Simulation summary

compound  symmetry  expt.  functional  average volume per atom [Å^3/atom]
Pd2PbBi  Cmc21  -  r2SCAN meta-GGA  21.2
BeP2O4F4  I4122  -  r2SCAN+rVV10  24.9
Y₂NiGe₂  C2/m  -  GGA-PBEsol  19.2
KHg₂InO₄  P2/m  -  r2SCAN meta-GGA  17.9
BaZn(CO₃)₂  I-42d  -  r2SCAN meta-GGA  14.9
Cs₂Fe₂U₃O₁₃  R-3m  -  r2SCAN+U  18.1
Ca₂FeF₆  Immm  -  r2SCAN meta-GGA  12.5
Tl₂AgPdF₆  Fm-3m  -  r2SCAN meta-GGA  16.3
MgFe₄TiO₈  C2/m  -  r2SCAN+U  10.8
ordered Na₀.₄Li₀.₆BO₂  P2₁/c  -  HSE06 hybrid DFT  10.0
LiCaAs  Pnma  -  GGA-PBE  20.7
ordered Cs₀.₅Li₀.₅Cl  P4/nmm  -  r2SCAN meta-GGA  28.5
CaLa₂S₄  Pbam  -  r2SCAN meta-GGA  25.9
Li₂Y₂CdTe₅  R3m  -  HSE06 hybrid DFT  32.4
FeBe₂Si₂  C2/m  -  r2SCAN meta-GGA  10.8
Ho₂SeS₂  C2  -  r2SCAN+rVV10  25.7
jadeite-type NaAlGe2O6  C2/c  -  r2SCAN meta-GGA  11.1
Cs2CuIrBr6  Fm-3m  -  r2SCAN+rVV10  28.0
CuMg₂O₃  C2/c  -  r2SCAN meta-GGA  9.4
Sc₂H  Pmc2₁  -  GGA-PBE  17.1
Y3MgB5  R-3m  -  r2SCAN meta-GGA  14.5
CoScTe  F-43m  -  GGA-PBE  18.5
(As₄S₄)(SI₂)  P1  -  r2SCAN+D4  31.2
CoNiP  P4/nmm  -  r2SCAN meta-GGA  10.7
CsZnAs  P-6m2  -  r2SCAN+rVV10  30.0
RbAg3O2  I-4m2  -  r2SCAN meta-GGA  22.7
AuBe5-type ZrNi₅  F-43m  -  GGA-PBE  12.6
Na₃Bi  Fm-3m  -  r2SCAN+rVV10  26.8
SrMn₂N₂  P-3m1  -  r2SCAN meta-GGA  13.8
Ra₄FeO₅  Cmcm  -  r2SCAN+U  21.5
Li₃AlS₃  C222₁  -  r2SCAN+rVV10  17.7
VO₂  Pbca  VO2 (P21/c): volume = 9.84 Å³/atom (diffraction)  r2SCAN+U  10.3